## monoclinic Ga3AlN2Sb2 (Cm)
r²SCAN results
remark: doubtful
average DOS within approximately ±0.2 eV of the Fermi level: 0.145 states/eV per atom

## cubic Ba2GaSbO6 (Fm-3m)
LDA results
atomic volume: 13 Å3/atom

## tetragonal SrZrSb (I4/mmm)
PBEsol results
bulk modulus B: 47 GPa

## trigonal AuSbAs (P3m1)
rMS-RPBEl results
atomic volume: 22 Å3/atom

## orthorhombic Cs2Ag2ZrS4 (C222)
LDA results
effective mass of electrons: 0.35 m0

## Pb2GeTe2F2 (P-4m2)
PET-MAD-S 1.6 (machine-learned potential) results
remark: without LO-TO splitting
highest-frequency Γ mode without LO–TO splitting: 223 1/cm

## monoclinic NbWTiC3 (Cm)
PBEsol results
remark: doubtful
λep: 1.520
average distance an electron travels between collisions at room temperature: 1.118 nm

## cubic LiCaCoH6 (F-43m)
SCAN0 results
calculated smallest direct gap: 6.092 eV

## orthorhombic Sn4N4At3Br (Fmm2)
rVV10 results
remark: without LO-TO splitting
highest-frequency Γ mode without LO–TO splitting: 670 1/cm

## ScGaN2 (C2/m)
r²SCAN results
ρ_calc: 5.627 g/cm^3
⟨dNN⟩: 2.139 Å
unit-cell parameter a: 10.26 Å
lattice constant b: 3.100 Å
unit cell dimension c: 5.362 Å
conventional-cell β: 99.07 °

## tetragonal Mo5Ru (P4/mmm)
PBEsol results
product of resistivity and electron mean free path along the c direction: 11.04 10⁻¹⁶ Ω m²

## orthorhombic Ti3Pb (Cmcm)
HISS results
calculated band gap Eg: 0.0 eV

## 10H-zinc monosulfide, under biaxial strain of -1.5% in the (11-20) plane
PBEsol results
atomic volume: 19 Å3/atom
expt.: unstrained ZnS (10-layer polytype, P63mc): volume 19.76 Å³/atom (diffraction)

## orthorhombic OsC4O4 (Ibam)
rVV10 results
remark: without LO-TO splitting
highest-frequency Γ mode without LO–TO splitting: 2095 1/cm

## fluorite-type tin(IV) oxide (Fm-3m)
HSE06 results
formation energy from the elements: -1.4 eV atom⁻¹
expt.: SnO2 (rutile, P42/mnm): formation enthalpy -138.8 kcal/mol

## Zn2SiO4 (I-42m)
r²SCAN results
static k value: 6
expt.: Zn2SiO4 (willemite, R-3): static permittivity 6.6 (ceramic, microwave frequency)

## cubic RuPtZnAl (F-43m)
vdW-DF results
wavenumber of the lowest-lying optical phonon at the Brillouin zone centre (negative if imaginary): 149.2 1/cm

## orthorhombic Cd4HgSe2Te3 (Imm2)
HSE06 results
ρ_calc: 6.051 g/cm^3
⟨dNN⟩: 2.757 Å
unit-cell parameter a: 4.532 Å
lattice constant b: 4.533 Å
unit cell dimension c: 31.82 Å
mean bond length between the Hg site and its 4 nearest neighbours: 2.825 Å

## hexagonal V3N (P6_322)
rMS-RPBEl results
average DOS within approximately ±0.2 eV of the Fermi level: 1.130 states/eV per atom

## hexagonal ZrNiCdAl (P-6m2)
PBEsol results
formation energy from the elements: -0.3 eV atom⁻¹

## monoclinic GaAlS2Se (Cm), under biaxial strain of -0.5% in the (100) plane
PET-OMAD-S (machine-learned potential) results
atomic volume: 22 Å3/atom

## orthorhombic SrCu2O3 (Pmmn), -1.5% uniaxial deformation along [001], cell otherwise fixed
PBEsol results
average DOS within approximately ±0.4 eV of the Fermi level: 0.301 states/eV per atom
energy relative to the unstrained structure: 1.002 meV per atom
uniaxial normal stress (compression negative): -1.631 GPa

## antifluorite magnesium methanide, ε_biax = +3% in the (001) plane, all other strains zero
BLYP results
remark: without LO-TO splitting
highest-frequency Γ mode without LO–TO splitting: 363 1/cm

## In2AlP2As (I-4m2), at 2 GPa
r²SCAN results
change in cell volume: -2.601 %